Simulation summary

| Formula | Symmetry | System | Functional | Remark | Highest Γ-point phonon frequency [cm-1] | experimental value |
|---|---|---|---|---|---|---|
| GaAlB3N5 | R3m, #160 | - | hybrid DFT (HSE06) | without LO-TO splitting | 1258 | - |
| CaF2-type CrO2 | - | - | LDA+U | without LO-TO splitting | 623 | CrO2 (P42/mnm): highest zone-centre phonon 682 cm⁻¹ (polarized Raman spectroscopy) |
| V6CoSe2 | P-62m, #189 | - | MACE-MPA-0 (machine-learned potential) | without LO-TO splitting | 253 | - |
| Cd4Hg2S4TeSe | P1, #1 | (001) biaxial strain, ε = +1.5% | MACE-MPA-0 (machine-learned potential) | without LO-TO splitting | 247 | - |
| SrAgSi3 | I4mm | +2.4% biaxial strain in the (110) plane, other dimensions held | PET-MAD-S 1.6 (machine-learned potential) | without LO-TO splitting | 323 | - |
| Zn6S2Te3Se | P1, #1 | - | SevenNet-l3i5+D3(BJ) (machine-learned potential) | without LO-TO splitting | 298 | - |
| Ba2ZnTe2F2 | P-4m2, #115 | shear strain of +1.12% between the [001] and [100] directions | DFT (PBEsol) | without LO-TO splitting | 255 | - |
| Ca2NI | P6_3/mmc, #194 | (10-10) biaxial strain, ε = +3% | DFT (PBEsol) | without LO-TO splitting | 453 | - |
| CaY2Au3 | P4/mmm, #123 | - | PET-MAD-S 1.6 (machine-learned potential) | without LO-TO splitting | 183 | - |
| SO3 | P2_1/c, #14 | - | HSE06+D3(BJ) | without LO-TO splitting | 1563 | - |
| Lu2CN2O2 | P-3m1, #164 | - | DFT (PBEsol) | without LO-TO splitting | 2140 | - |
| CuPt-ordered InAlP2 | R3m | - | GFN1-xTB (tight binding) | without LO-TO splitting | 373 | - |
| W3MoS5Se3 | P3m1, #156 | +0.8% [11-20] uniaxial strain | CHGNet 0.3.0+D3(BJ) (machine-learned potential) | without LO-TO splitting | 395 | - |
| Y2PdGa | Amm2, #38 | - | hybrid DFT (HSE06) | without LO-TO splitting | 189 | - |
| Ba2Rh2Si3Ge3 | C2, #5 | -0.75% [001] uniaxial strain | DFT (r2SCAN) | without LO-TO splitting | 333 | - |
| Ca2Co2BSi | Immm, #71 | (100) biaxial strain, ε = -3% | HISS | without LO-TO splitting | 906 | - |
| Na2AgCl3 | Immm | +2% biaxial strain in the (001) plane, other dimensions held | PBE0 | without LO-TO splitting | 159 | - |
| TlVF6 | R-3m | on the lattice of TlTaF6 | PET-MAD-S 1.6 (machine-learned potential) | without LO-TO splitting | 653 | - |
| LaAl2SiSn | P3m1, #156 | - | DFT (PBEsol) | without LO-TO splitting | 351 | - |
| Al7As5Sb2 | R3m, #160 | P = 6 GPa | DFT (r2SCAN) | without LO-TO splitting | 418 | - |
| Cd4Hg2Se2TeS3 | C2, #5 | P = 2 GPa | PET-MAD-S 1.6 (machine-learned potential) | without LO-TO splitting | 280 | - |
| Y2ZnAl | P4/mmm, #123 | - | hybrid DFT (HSE06) | without LO-TO splitting | 236 | - |
| AsSeCl | C2/m, #12 | P = 1 GPa | rVV10 | without LO-TO splitting | 259 | - |
| KBiNb2O6 | P4mm, #99 | - | DFT (r2SCAN) | without LO-TO splitting | 623 | - |
| ScNbO4 | C2/m | +2.4% biaxial strain in the (001) plane, other dimensions held | MACE-MPA-0 (machine-learned potential) | without LO-TO splitting | 822 | - |
| Al3As2Sb | P3m1 | - | DFT (PBEsol) | without LO-TO splitting | 367 | - |
| delta-AuSn | - | -1% [0001] uniaxial strain | PET-MAD-S 1.6 (machine-learned potential) | without LO-TO splitting | 167 | - |
| HfNbV2C4 | P2/m, #10 | - | DFT (PBEsol) | without LO-TO splitting | 716 | - |
| Li2TlSbO4 | I-42m, #121 | using the Li2TlAsO4 cell parameters | r²SCAN+D4 | without LO-TO splitting | 722 | - |
| BaRh2GeAs | I4mm | +3% biaxial strain in the (001) plane | DFT (r2SCAN) | without LO-TO splitting | 236 | - |
| In3GaPSb3 | Pm, #6 | shear strain of +4.5% between the [001] and [010] directions | SevenNet-l3i5 (machine-learned potential) | without LO-TO splitting | 295 | - |
| Ni2SnSb | R-3m, #166 | - | hybrid DFT (HSE06) | doubtful: it relaxed to a cell whose proportions differ from the given one's by over 8%; without LO-TO splitting | 163 | - |